Computed values

crystal & space group & system & experiment & method & remark & result \\
\hline
Lu & P6$_3$/mmc & - & C33 = 80.9 GPa (295 K, measured values compiled by Hearmon), C44 = 26.8 GPa (single crystal), C66 = 27.1 GPa (hcp, single crystal, 300.1 K) & r2SCAN0 & - & elastic constant C33 129 GPa; elastic constant C44 41.4 GPa; elastic constant C66 37.0 GPa \\
half-Heusler MnNiSb & F-43m & - & - & r2SCANh & - & formation energy -0.43 eV/atom \\
YAg2 & I4/mmm & - & - & DFT-PBEsol & - & volume 20.5 Å³/atom \\
Y$_5$Sn$_3$ & P6$_3$/mcm & - & volume = 28.03 Å³/atom (diffraction) & DFT-PBE & - & volume 28.7 Å³/atom \\
rock salt EuS & - & - & a = 5.968 Å & B3LYP & - & lattice constant a 6.050 Å \\
Sn$_2$P$_2$S$_6$ & Pc & at the r2SCAN geometry & - & mTASK & - & calculated least direct gap 3.25 eV \\
CsCl-type CsBr & Pm-3m & - & highest zone-centre phonon = 76.39 cm⁻¹ (measured phonon dispersion) & r2SCAN+D3 & without LO-TO splitting & highest zone-center phonon frequency 74 cm-1 \\
MnP-type CrAs & - & - & - & rVV10 & - & isotropic shear modulus 64.8 GPa; isotropic Young's modulus 154 GPa; isotropic Poisson's ratio 0.187; elastic constant C11 156 GPa; elastic constant C12 59.4 GPa; elastic constant C13 59.8 GPa \\
sphalerite (ZnS) & - & - & C44 = 43.6 GPa (sphalerite, single crystal, 298 K) & r2SCAN+D3 & - & elastic constant C33 110 GPa; elastic constant C44 50.5 GPa; elastic constant C66 50.5 GPa \\
CoP$_2$ & P2$_1$/c & - & band gap = 0.34 eV (powder, temperature dependence of resistivity) & DFT-r2SCAN & - & calculated band gap 0.53 eV \\
1T-HfTe$_2$ & - & - & - & r2SCAN0 & - & calculated least direct gap 1.93 eV \\
Zr$_2$Ga & I4/mcm & - & formation enthalpy = -160.2 kJ/mol (powder, high-temperature direct synthesis calorimetry) & LAK & - & formation energy -0.53 eV/atom \\
Cu2Sb & P4/nmm & - & a = 4.001, c = 6.103 Å (295 K, powder XRD) & RPBE & - & lattice constant a 4.088 Å; lattice constant c 6.182 Å \\
orthorhombic GdMnO$_3$ & - & - & - & vdW-DF3-opt2 & - & formation energy -2.83 eV/atom \\
NaBa2Cu3S5 & C2/m & - & - & revPBE+D3 & - & calculated band gap 0.38 eV \\
wulfenite (PbMoO$_4$) & - & - & bulk modulus = 72 GPa & AM05 & - & bulk modulus 69 GPa \\
Ba2V4Te3O18 & C2/c & - & - & DFT (LDA) & - & formation energy -2.37 eV/atom \\
Sc$_5$Si$_3$ & P6$_3$/mcm & - & - & DFT-HSE06 & - & volume 19.5 Å³/atom \\
Pd$_2$Al & Pnma & - & - & LAK & - & formation energy -0.70 eV/atom \\
monoclinic NaSbS2 & C2/c & - & - & DFT-r2SCAN & - & formation energy -0.81 eV/atom \\
B19 TiPt & Pmma & - & TiPt (Pm-3m): volume = 16.26 Å³/atom (diffraction) & r2SCAN+rVV10 & - & volume 15.3 Å³/atom \\
Magnéli phase V$_5$O$_9$ & - & - & - & DFT-PBE & - & spin moment of V 1.24 μB \\
Rb$_5$Li$_6$B$_{11}$O$_{22}$ & C2 & - & - & DFT-HSE06 & - & calculated least direct gap 6.17 eV \\
TlGaTe$_2$ & I4/mcm & - & a = 8.43, c = 6.858 Å (TlSe type, 298 K, X-ray powder diffraction) & HSE06+D3 & - & lattice constant a 8.269 Å; lattice constant c 6.736 Å \\